With optB88-vdW, we obtain for Sc4Si5Ge3 (space group Cm) (remark: doubtful: it includes the strain energy of another functional's geometry) a heat of formation of -0.50 eV atom⁻¹. With rev-vdW-DF2, we obtain for CdI2-type Se2Sn a lowest ω_opt(Γ) (< 0 if imaginary) of 119.7 cm⁻¹. With DFT (LDA), we obtain for C3S8 (space group P-1) (remark: doubtful: it includes the strain energy of another functional's geometry) a heat of formation of 0.17 eV atom⁻¹. Calculations on BaLaO6SrTa (space group Cm) (uniaxial strain ε = -1.5% along [001]) with DFT-r2SCAN yield an average electron effective mass of 0.87 mₑ. Calculations on CdPb3SeTe3 (space group Cm) (+3% equibiaxial strain in (001)) with GFN1-xTB (tight binding) yield an atomic volume of 29.4 A^3/atom. With LAK, we obtain for MoN4Ru2Ti (space group P-3m1) (at 3 GPa) a D(E) averaged from about 0.2 eV below to about 0.2 eV above EF of 0.844 states/eV per atom. Experiment gives As3NaZn4 (R-3m) a volume of 20.61 Å³/atom (200 K, diffraction). Calculations on As3NaZn4 (space group P4/mmm) with DFT-PBEsol yield an atomic volume of 20.2 A^3/atom. Calculations on Mg5Zr3 (space group I4/mmm) (-1.5% equibiaxial strain in (001)) with DFT-PBEsol yield a calculated energy band gap of 0.00 eV.